DFT-r2SCAN gives ZnW2Ti3 (No. 123) an incompressibility of 160 GPa.

r²SCAN+rVV10 predicts that Be3TeSe2 (No. 36) has a calculated smallest direct band-gap energy Eg,dir of 3.17 eV.

Boltzmann equation in PET-MAD, on a structure that the potential relaxed and DFT didn't gives CaMgS2 (R-3m) (temperature: 300) a proportion of lattice thermal conductivity due to interband phonon tunnelling at 300 K (Boltzmann transport, machine-learned interatomic potential) of 2.42 %, a relative weight of the four-phonon channel in the scattering of phonons that carry heat, from MLIP-based Boltzmann transport at 300 K of 17.7 %, a κ-weighted median phonon MFP (MLIP, BTE, 300 K) of 14.7 nm, an a-axis lattice thermal conductivity at 300 K (BTE, machine-learned potential) of 9.21 W/m-K, a b-axis lattice thermal conductivity at 300 K (machine-learned interatomic potential, phonon BTE) of 9.21 W/m-K and a κL,c(300 K) from MLIP + phonon BTE of 11.15 W/m-K.

HSE06, on the structure from r²SCAN, of the electrons alone, at long wavelengths predicts that InCuP4 (No. 22) has a Δn (HSE06) of 0.598 and a HSE06 refractive index of 3.576.

DFT-r2SCAN gives ScSiSe3 (No. 148) a net magnetic moment μ of 0.00 μB per atom.

r²SCAN+D4 gives NbTiTe3 (No. 8) an incompressibility of 37 GPa.

strained cells' stresses (r²SCAN+rVV10) predicts that InCsAs4 (No. 5) (temperature: 600, bands: hse06, carriers: electrons, doping: 19) has a longitudinal elastic constant supplied to AMSET of 39 GPa.

DFT-r2SCAN gives the (102) surface of FeAl (P4/mmm) a surface energy γ of 2.11 J m⁻².

r²SCAN+U gives MnNaF3 (No. 62) an incompressibility of 67 GPa.

r²SCAN+rVV10 gives SiAsH (No. 160) an atomic volume of 19.4 Å³ per atom.

DFT-HSE06 gives cubic Mg2Si a calculated smallest direct band-gap energy Eg,dir of 2.54 eV. Measurements on it find a smallest direct gap of 2.17 eV (roughly, at 77 K, by reflectivity).

r²SCAN, with independent particles predicts that Hf4Ru7As6 (Im-3m) has a thin-film extinction coefficient (k) at λ = 365 nm of 3.15 and an optical constant n of the film at a wavelength of 365 nm of 3.67.